Crystal	Symmetry	Case	Method	Result	measured
Mg2Ni2Sn	Immm	-	r2SCAN+rVV10	total magnetic moment per atom 0.00 μB/atom	-
trigonal Sr3P2O2S6	P-3m1	-	HSE06	E_f -1.73 eV atom⁻¹	-
monoclinic Ti2Bi5O12	C2/m	-	r2SCAN	E_f -1.87 eV atom⁻¹	-
orthorhombic AgPd3	Cmmm	start: r²SCAN	G0W0 from r2SCAN	G0W0 quasiparticle lifetime of electrons 2 eV above the Fermi level 8.5 fs; λ_IMFP of electrons at an energy of 2 eV (G0W0) 10.9 nm; G0W0 quasiparticle lifetime of holes 2 eV below the Fermi level 1.7 fs; hole IMFP at 2 eV (G0W0) 0.5 nm; λ_IMFP of electrons at an energy of 5 eV (G0W0) 3.1 nm; ratio of majority-spin to minority-spin electron inelastic mean free paths at 2 eV (G0W0) 1.5	-
half-Heusler BiNiSc	-	-	derived from AMSET without the carriers' screening of phonons (r2SCAN's bands fitted to HSE06's, with spin-orbit coupling), and from the phonons' Boltzmann equation (r2SCAN+rVV10)	ZT at optimal n-type doping (T = 300 K, calculated κL) 0.155	-
tetragonal CoTcGe4	I4/mcm	-	r2SCAN, with independent particles	extinction coefficient k of the film at 193 nm 3.07; film n at 193 nm 1.51; thickness for OD 3 at 193 nm 35 nm	-
perovskite ZnKF3	-	temperature: 300	Boltzmann equation in the hybrid HSE06	average κL at 300 K (HSE06, BTE) 2.96 W/mK; phonon thermal conductivity κph in the direction where it is lowest, from the Boltzmann equation with HSE06 at 300 K 2.96 W/mK; highest-to-lowest directional ratio of lattice thermal conductivity κl at 300 K obtained by solving the BTE with HSE06 1.00; mean frequency-normalised phonon linewidth at 300 K from HSE06 Boltzmann transport 7.36 %; off-diagonal share of the lattice thermal conductivity at 300 K in an HSE06 BTE calculation 14.70 %	thermal conductivity 5.5 W/(m K) (295 K)
orthorhombic Ga6Ca2O11	Pnnm	-	PBE0	calculated minimum vertical gap between the valence and conduction bands 5.24 eV; calculated band-gap energy (incl. SOC) 5.24 eV; density 4.78 g/cm3; signed distance to the hull of all other phases (positive above) 46 meV per atom	-